Calculated properties

molybdenum mononitride (MoN) (space group P63/mmc)
functional: vdW-DF3-opt1
remark: without LO-TO splitting
highest Γ-point phonon frequency: 603 cm-1

lutetium cobalt carbide LuCoC2 (space group Amm2), +2.25% [001]/[010] shear strain
functional: HSE06 hybrid DFT
remark: doubtful: the differences between the cells may be largely numerical noise or rounding; without LO-TO splitting
highest Γ-point phonon frequency: 1385 cm-1

niobium gallium carbide MAX phase (space group P63/mmc), (10-10) plane strained biaxially by +0.8%
functional: r2SCAN meta-GGA
remark: without LO-TO splitting
highest Γ-point phonon frequency: 635 cm-1

strontium silver oxide SrAgO2 (space group P4/mmm), -0.8% uniaxial deformation along [001]
functional: HSE06 hybrid DFT
remark: without LO-TO splitting
highest Γ-point phonon frequency: 555 cm-1

rhombohedral diantimony tritelluride (space group R-3m), -1.6% uniaxial deformation along [1-100]
functional: MACE-MPA-0+D3(BJ) (machine-learned potential)
remark: without LO-TO splitting
highest Γ-point phonon frequency: 175 cm-1
experiment: unstrained Sb2Te3 (rhombohedral, R-3m): highest zone-centre phonon = 165 cm⁻¹ (Raman spectroscopy)

AgZnPO4 (space group I-4), +0.8% biaxial strain in the (001) plane
functional: r2SCAN meta-GGA
remark: without LO-TO splitting
highest Γ-point phonon frequency: 1019 cm-1

Ta6C5 (space group C2/m), +2% biaxial strain in the (001) plane
functional: DFT (PBEsol)
remark: without LO-TO splitting
highest Γ-point phonon frequency: 730 cm-1

AgHgNaSiTe4 (space group I-4)
functional: DFT (PBEsol)
remark: without LO-TO splitting
highest Γ-point phonon frequency: 344 cm-1

ordered NbW0.5Mo0.5 (space group C2/m)
functional: HSE06 hybrid DFT
remark: without LO-TO splitting
highest Γ-point phonon frequency: 263 cm-1

BrCl2P (space group P1)
functional: DFT-LDA
remark: without LO-TO splitting
highest Γ-point phonon frequency: 453 cm-1

strontium magnesium antimonide Sr2MgSb2 (space group Cmc21), -0.8% uniaxial deformation along [001]
functional: PET-MAD-S 1.6 (machine-learned potential)
remark: without LO-TO splitting
highest Γ-point phonon frequency: 254 cm-1

BaSnF6 (space group R-3m), +2% uniaxial strain along [11-20]
functional: DFT (PBEsol)
remark: without LO-TO splitting
highest Γ-point phonon frequency: 562 cm-1

Hg3Se3TeZn (space group Cm)
functional: Stillinger-Weber (force field)
remark: without LO-TO splitting
highest Γ-point phonon frequency: 293 cm-1

Ti-Nb-Au compound Ti2NbAu (space group Fm-3m)
functional: DFT (PBEsol)
remark: without LO-TO splitting
highest Γ-point phonon frequency: 240 cm-1

gallium aluminum nitride GaAl2N3 (space group P3m1), (0001) plane strained biaxially by +2%
functional: r2SCAN meta-GGA
remark: without LO-TO splitting
highest Γ-point phonon frequency: 781 cm-1

cadmium zinc indium oxide CdZn2In2O6 (space group R3m), (11-20) plane strained biaxially by -1.5%
functional: r2SCAN meta-GGA
remark: without LO-TO splitting
highest Γ-point phonon frequency: 689 cm-1

Ti-Cu-Al compound Ti2CuAl (space group P4/mmm)
functional: SOGGA11
remark: without LO-TO splitting
highest Γ-point phonon frequency: 330 cm-1

Al2BrIS2 (space group Cm), +1.2% [010]/[100] shear strain
functional: r²SCAN+D3(BJ)
remark: without LO-TO splitting
highest Γ-point phonon frequency: 493 cm-1

AsB2P (space group P-4m2), +3% [100]/[001] shear strain
functional: r2SCAN meta-GGA
remark: without LO-TO splitting
highest Γ-point phonon frequency: 781 cm-1

Mn-Co compound MnCo (space group Pmma), 4 GPa
functional: PET-OMAD-S (machine-learned potential)
remark: without LO-TO splitting
highest Γ-point phonon frequency: 315 cm-1

xenon (Xe) (space group P63/mmc), 1.5 GPa
functional: r²SCAN+D3(BJ)
remark: without LO-TO splitting
highest Γ-point phonon frequency: 72 cm-1

Cd2Zn2SeS3 (space group C2), on the lattice of Mg2Zn2SeS3
functional: r2SCAN meta-GGA
remark: without LO-TO splitting
highest Γ-point phonon frequency: 337 cm-1

cesium thallium oxide CsTlO2 (space group R-3m), (0001) plane strained biaxially by -0.75%
functional: DFT-LDA
remark: without LO-TO splitting
highest Γ-point phonon frequency: 421 cm-1

Ti3Co (space group Immm)
functional: HSE06 hybrid DFT
remark: without LO-TO splitting
highest Γ-point phonon frequency: 306 cm-1

NaPS (space group P21/m)
functional: DFT-LDA
remark: without LO-TO splitting
highest Γ-point phonon frequency: 532 cm-1

AlGa2P2Sb (space group Cm)
functional: DFT (PBEsol)
remark: without LO-TO splitting
highest Γ-point phonon frequency: 424 cm-1

Pt-Ir-Cu compound PtIrCu2 (space group Fm-3m)
functional: MACE-MPA-0 (machine-learned potential)
remark: without LO-TO splitting
highest Γ-point phonon frequency: 201 cm-1

strontium lanthanum rhodium nitride SrLaRh2N2 (space group P-4m2)
functional: r2SCAN meta-GGA
remark: without LO-TO splitting
highest Γ-point phonon frequency: 780 cm-1

NaRbBi2S4 (space group C2)
functional: r2SCAN meta-GGA
remark: without LO-TO splitting
highest Γ-point phonon frequency: 284 cm-1

MgHfIrAl (space group F-43m), on the lattice of MgHfIrGa
functional: HSE06 hybrid DFT
remark: without LO-TO splitting
highest Γ-point phonon frequency: 331 cm-1

ordered Hf0.5Zr0.5Mn2 (space group F-43m), -1% uniaxial deformation along [110]
functional: PET-OMat-S (machine-learned potential)
remark: without LO-TO splitting
highest Γ-point phonon frequency: 312 cm-1

aluminium orthovanadate (AlVO4) (space group F-43m)
functional: PBEsol+U
remark: without LO-TO splitting
highest Γ-point phonon frequency: 1023 cm-1